[PBEsol] (010)-oriented CuAlSeTe surface (#9), thickness t = 8.2 Å: computed smallest valence-to-conduction band gap at the same k-point = 1.231 eV
[HISS+SOC] (11-20)-oriented BaTiF6 surface (#166), thickness t = 11.1 Å: computed smallest valence-to-conduction band gap at the same k-point = 7.655 eV
[HSE06] (11-20)-oriented Cd3HgS2Se2 surface (#160), thickness t = 4.2 Å: computed smallest valence-to-conduction band gap at the same k-point = 2.611 eV
[HSE12s] (11-20)-oriented PbHfO3 surface (#148), thickness t = 8.5 Å: computed smallest valence-to-conduction band gap at the same k-point = 4.552 eV [experiment: bulk PbHfO3 (perovskite, Pbam): band gap = 3.4 eV (optical measurement)]
[HSE06] (11-20)-oriented RbGeO6I surface (#149), thickness t = 5.1 Å: computed smallest valence-to-conduction band gap at the same k-point = 3.184 eV
[HISS+SOC] Bi2In3SbTe9 (#8), isolated sheet, 2 ML: computed smallest valence-to-conduction band gap at the same k-point = 0.848 eV
[HISS+SOC] (010)-oriented GaAlNSb surface (#9), thickness t = 7.5 Å: computed smallest valence-to-conduction band gap at the same k-point = 1.592 eV
[rMS-RPBEl] KNaZnSe2, slab cut parallel to the (001) plane, approximately 8 Å thick, indexed in the ordered unit cell, with Te on the outermost Se sites: computed smallest valence-to-conduction band gap at the same k-point = 2.463 eV
[HSEsol] SrSn2Se3 (P-3m1), (10-10) surface, 14.8 Å film: computed smallest valence-to-conduction band gap at the same k-point = 0.967 eV
[LDA] Pt2PdSe6 (#162), isolated sheet, 2 ML (remark: doubtful: the gap is so narrow that the bands may be crossed or inverted): computed smallest valence-to-conduction band gap at the same k-point = 0.202 eV
[r2SCAN] (110)-oriented RbKAuAs surface (#40), thickness t = 4.9 Å: computed smallest valence-to-conduction band gap at the same k-point = 0.295 eV
[PBEsol] Cd2ZnSe3, slab cut parallel to the (110) plane, ~8 Å thick ({21-30} of the parent hexagonal lattice): computed smallest valence-to-conduction band gap at the same k-point = 1.669 eV
[HSE06] (010)-oriented BaMgF4 surface (#63), thickness t = 21.6 Å: computed smallest valence-to-conduction band gap at the same k-point = 8.727 eV [experiment: bulk BaMgF4 (Cmc21): optical gap = 9.5 eV (absorption onset from transmission and excitation spectra)]
[HISS] (001)-oriented AgGaOS surface (#14), thickness t = 14.6 Å: computed smallest valence-to-conduction band gap at the same k-point = 3.139 eV
[HSE06] SrCa5O6 (#12): computed smallest valence-to-conduction band gap at the same k-point = 5.480 eV
[rSCAN] (0001)-oriented YBiO3 surface (#148), thickness t = 9.8 Å: computed smallest valence-to-conduction band gap at the same k-point = 3.142 eV [experiment: YBiO3 (defective fluorite-type cubic, Fm-3m): smallest direct gap = 3.6 eV (film, spectroscopic ellipsometry and optical transmission)]